Simulation summary

gallium monoselenide (GaSe), two-dimensional structure, +0.75% biaxial strain in its plane by PET-OMat-S (machine-learned potential) => min. optical phonon freq. at Γ (imag. as negative) 52.75 1/cm
cubic lead(II) titanate by BLYP => volume per atom 13.0 Å^3/atom; vs lab value: PbTiO3 (P4mm): volume 12.68 Å³/atom (298 K, diffraction)
PdCoFe$_{2}$ (P4/mmm, tetragonal) by DFT (PBEsol) => mass density 9.496 g/cm³, avg. NN distance r$_{NN}$ 2.479 Å, unit cell dimension a 2.694 Å, c 6.673 Å, avg. NN distance at the Pd site (14 neighbors) 2.761 Å
Sn$_{2}$Ga$_{2}$Ni$_{3}$ (Cm, monoclinic), +2% uniaxial strain along [100], other dimensions held by PW91 => D(E) averaged from about 0.2 eV below to about 0.2 eV above E$_{F}$ 0.485 states/eV per atom
half-Heusler NiTbSb (F$\bar{4}$3m, cubic) by PET-OMat-S (machine-learned potential) => modulus of rigidity (Hill average) 60.30 GPa, Young's modulus (Voigt–Reuss–Hill average) 149.3 GPa, elastic stiffness c11 198.5 GPa, elastic stiffness c12 43.20 GPa, elastic stiffness c44 50.87 GPa, isotropic Poisson ratio (VRH) 0.238
Ir$_{3}$Co (Pmmm, orthorhombic) by DFT (PBE) => D(E) averaged from about 0.2 eV below to about 0.2 eV above E$_{F}$ 1.064 states/eV per atom, spin polarization around the Fermi energy -4.11 %, maximum spin magnetic moment on a single atom 1.184 μ_B
Y2ZnO4 (R3m), -1.5% biaxial strain in the (11-20) plane by DFT (PBE) => energy difference ΔE with respect to the unstrained lattice 3.198 meV per atom, mean in-plane stress (negative in compression) -2.127 GPa
GeSi2 (I-4m2), +2% uniaxial strain along [001], other dimensions held by PET-OMAD-S (machine-learned potential) => energy difference ΔE with respect to the unstrained lattice 3.212 meV per atom, uniaxial stress (+ tensile, − compressive) 2.479 GPa
LiCuPO4 (R-3) by DFT (PBEsol) (remark: not the ground state) => maximum spin magnetic moment on a single atom 0.527 μ_B
Ga$_{4}$Sr (I4/mmm, tetragonal) by DFT (PBE) => mass density 5.526 g/cm³, avg. NN distance r$_{NN}$ 2.778 Å, unit cell dimension a 4.497 Å, c 10.89 Å, avg. NN distance at the Sr site (16 neighbors) 3.479 Å; vs lab value: a = 4.447, c = 10.73 Å (120 K, diffraction)
IrVZrSi$_{2}$ (I$\bar{4}$m2, tetragonal) by SevenNet-0 (machine-learned potential) => modulus of rigidity (Hill average) 29.12 GPa, Young's modulus (Voigt–Reuss–Hill average) 82.80 GPa, elastic stiffness c11 193.9 GPa, elastic stiffness c12 177.9 GPa, elastic stiffness c13 151.3 GPa, elastic stiffness c33 240.9 GPa
MoWAl (Imm2, orthorhombic) by SCAN => D(E) averaged from about 0.2 eV below to about 0.2 eV above E$_{F}$ 0.591 states/eV per atom, average Fermi velocity 5.197 10⁵ m/s